Within PBEsol, Al2PSb (space group P3m1) (-2% uniaxial strain along [11-20]) is found to have a lattice constant a of 4.095 Å, a lattice constant c of 6.794 Å, a density of 3.527 g/cm³, a mean distance to the nearest neighbour of 2.443 Å, a shortest distance from Sb to its first shell of neighbours of 2.581 Å and a longest distance from Sb to its first shell of neighbours of 2.661 Å.

monoclinic InAu7O4 (indium gold oxide) (space group C2/m) (+2% biaxial strain in the (100) plane) was studied in PBE (remark: doubtful), where its lattice constant a equals 6.979 Å, its mean distance to the nearest neighbour equals 2.112 Å, its shortest distance from O to its first shell of neighbours equals 2.065 Å and its longest distance from O to its first shell of neighbours equals 2.119 Å.

wurtzite ZnS (space group P63mc) (-0.5% uniaxial strain along [0001]) was studied in PBE, where its lattice constant a equals 3.851 Å, its lattice constant c equals 6.276 Å, its density equals 4.015 g/cm³, its mean distance to the nearest neighbour equals 2.356 Å, its shortest distance from Zn to its first shell of neighbours equals 2.356 Å and its longest distance from Zn to its first shell of neighbours equals 2.357 Å. Measurements on unstrained ZnS (hexagonal, P63mc) find a = 3.814, c = 6.258 Å. Measurements on unstrained ZnS (wurtzite 2H, P63mc) find a density of 4.09 g/cm³ (X-ray density).

Within PBEsol, ZrTiO4 (space group Pmn21) is found to have a lattice constant a of 3.892 Å, a lattice constant b of 6.234 Å, a lattice constant c of 9.265 Å, a density of 3.001 g/cm³, a mean distance to the nearest neighbour of 1.885 Å and a shortest distance from O to its first shell of neighbours of 1.796 Å. Measurements on ZrTiO4 (orthorhombic, Pbcn) find a density of 5.15 g/cm³ (theoretical density from unit cell).

Within PBEsol, orthorhombic Ge2N2O (space group Cmc2_1) is found to have a lattice constant a of 9.344 Å, a lattice constant b of 5.783 Å, a lattice constant c of 5.127 Å and a density of 4.538 g/cm³. Measurements on it find a = 9.312, b = 5.755, c = 5.105 Å (time-of-flight neutron diffraction, on the paper's own axes).

Within PBEsol, rhombohedral ZnGaPS (space group R3m) (-0.5% biaxial strain in the (0001) plane) is found to have a lattice constant a of 3.799 Å, a lattice constant c of 18.79 Å, a density of 4.202 g/cm³, a mean distance to the nearest neighbour of 2.327 Å, a shortest distance from S to its first shell of neighbours of 2.339 Å and a longest distance from S to its first shell of neighbours of 2.349 Å.

Within r2SCAN, triclinic Na4CuPdF8 (sodium copper palladium fluoride) (space group P-1) (+1.2% biaxial strain in the (001) plane) is found to have a lattice constant a of 3.329 Å, a lattice constant b of 5.812 Å, a lattice constant c of 9.198 Å, a density of 3.876 g/cm³, a mean distance to the nearest neighbour of 2.038 Å and a shortest distance from F to its first shell of neighbours of 1.891 Å.

A two-dimensional (2D) nanosheet of Cd2AsBr was studied in PBE, where its lattice constant a equals 4.499 Å, its mean distance to the nearest neighbour equals 2.663 Å, its height between the outermost atoms equals 3.923 Å, its shortest distance from Br to its first shell of neighbours equals 2.896 Å and its longest distance from Br to its first shell of neighbours equals 2.896 Å.

Within PBE+U, K3TmV2O8 (space group P-3m1) is found to have a lattice constant a of 5.971 Å and a lattice constant c of 7.662 Å. Measurements on it find a = 5.883, c = 7.609 Å (single crystal, 293 K, single-crystal X-ray diffraction).

orthorhombic HfZr3O8 (hafnium zirconium oxide) (space group Cmmm) was studied in PBEsol, where its lattice constant a equals 7.149 Å, its lattice constant b equals 10.11 Å, its lattice constant c equals 3.575 Å, its density equals 7.457 g/cm³ and its mean distance to the nearest neighbour equals 2.182 Å.

Within PBE, rhombohedral La2WSe6 (lanthanum tungsten selenide) (space group R-3) (at 1.5 GPa) is found to have a lattice constant a of 7.124 Å, a lattice constant c of 15.21 Å, a density of 6.972 g/cm³, a mean distance to the nearest neighbour of 2.625 Å and a mean distance from the Se site to its first shell of neighbours of 2.522 Å.

Within PBE, NiZnSn8 (space group C222) (-0.75% biaxial strain in the (100) plane) is found to have a lattice constant a of 6.509 Å, a lattice constant b of 11.79 Å, a lattice constant c of 6.429 Å, a density of 7.228 g/cm³, a mean distance to the nearest neighbour of 2.752 Å and a shortest distance from Zn to its first shell of neighbours of 2.875 Å.

Within PBE, tetragonal Rb3K3Au2O2 (rubidium potassium gold oxide) (space group P-4m2) (-2.4% uniaxial strain along [110]) is found to have a lattice constant a of 5.444 Å, a lattice constant c of 10.96 Å, a density of 4.089 g/cm³, a mean distance to the nearest neighbour of 2.924 Å, a shortest distance from K to its first shell of neighbours of 2.654 Å and a longest distance from K to its first shell of neighbours of 2.722 Å.

hexagonal Co6ZrSiGe5 (space group P6mm) (+3% biaxial strain in the (0001) plane) was studied in PBEsol, where its lattice constant a equals 5.113 Å, its lattice constant c equals 7.557 Å, its density equals 8.115 g/cm³, its mean distance to the nearest neighbour equals 2.408 Å, its shortest distance from Ge to its first shell of neighbours equals 2.392 Å and its longest distance from Ge to its first shell of neighbours equals 2.659 Å.

tetragonal RbKCl2 (rubidium potassium chloride) (space group P4/mmm) was studied in PBE, where its lattice constant a equals 4.635 Å, its lattice constant c equals 6.554 Å, its density equals 2.305 g/cm³, its mean distance to the nearest neighbour equals 3.277 Å, its shortest distance from K to its first shell of neighbours equals 3.277 Å and its longest distance from K to its first shell of neighbours equals 3.278 Å. Experimentally, K0.5Rb0.5Cl (alloy, rock salt, Fm-3m) has a density of 2.434 g/cm³ (300 K, X-ray density).

Within PBEsol, tetragonal Cs2SnBrI5 (space group I4mm) (+1.2% biaxial strain in the (001) plane) is found to have a lattice constant a of 8.222 Å, a lattice constant c of 11.29 Å, a density of 4.782 g/cm³, a mean distance to the nearest neighbour of 3.078 Å, a shortest distance from Br to its first shell of neighbours of 2.635 Å and a longest distance from Br to its first shell of neighbours of 2.635 Å.